Simulation summary

| Compound | Symmetry | Case | Theory | Remark | Result | experimental value |
|---|---|---|---|---|---|---|
| tetragonal MnCoFe2 | P4/mmm | - | PBEsol | - | mean atomic volume 9.9 Å3/atom | - |
| orthorhombic Si7C3 | Imm2 | - | r2SCAN | - | N(E) within ~0.2 eV of EF 0.148 states/eV per atom | - |
| orthorhombic GeS | Pnma | on the lattice of GeSe | LDA | - | calculated energy band gap 1.12 eV | unstrained GeS (Pnma): band gap 1.65 eV |
| NbW2MoS8 | P3m1 | - | GFN1-xTB (tight binding) | doubtful: it relaxed to a cell whose proportions differ from the given one's by over 8% | mean atomic volume 17.0 Å3/atom | - |
| In4Te | P-421c | - | PBEsol | doubtful | mean nearest-neighbour (NN) spacing 3.010 Å; cell length c 6.149 Å | - |
| rhombohedral VTaLi2O6 | R3 | - | PBE | - | mass per unit volume 5.236 g/cc; mean nearest-neighbour (NN) spacing 1.874 Å; unit cell dimension a 5.106 Å; cell length c 14.40 Å; average of the 6 shortest interatomic distances from the V site 1.932 Å | - |
| monoclinic Mo7Ta | P2/m | - | PET-OMat-S (machine-learned potential) | - | mean atomic volume 16.1 Å3/atom | - |
| triclinic ZrHf3O8 | P-1 | - | HSE06 | - | calculated energy band gap 6.06 eV | - |
| GdPt3 | Pm-3m | - | PBEsol | - | elastic constant C12 153.4 GPa; elastic constant C44 95.70 GPa; largest local spin magnetic moment μ_spin 6.787 μ_B; ν (Hill average) 0.319; polycrystalline longitudinal sound velocity 4.078 km s⁻¹; isotropic aggregate VS 2.104 km s⁻¹ | - |
| hexagonal MoTiS4 | P-6m2 | -4.5% biaxial strain in the (0001) plane | PBE+D3(BJ) | - | unit cell dimension a 3.074 Å; cell length c 12.04 Å; mass per unit volume 4.584 g/cc; mean nearest-neighbour (NN) spacing 2.376 Å; distance from molybdenum to the closest atom in its first coordination shell 2.383 Å; longest Mo–X distance (X = first-shell neighbor) 2.383 Å | - |
| tetragonal VO2 | I41/amd | - | PBEsol | doubtful: it includes the strain energy of another functional's geometry | E_f -2.39 eV per atom | VO2 (P21/c): formation enthalpy -716.1 kJ/mol (298 K) |
| 4H-Ge | - | +5.4% shear strain between [1-100] and [11-20] | GFN1-xTB (tight binding) | without LO-TO splitting | highest phonon wavenumber at q = 0 (without LO–TO splitting) 234 1/cm | unstrained Ge (Fd-3m): highest zone-centre phonon 301 cm⁻¹ (Raman spectroscopy) |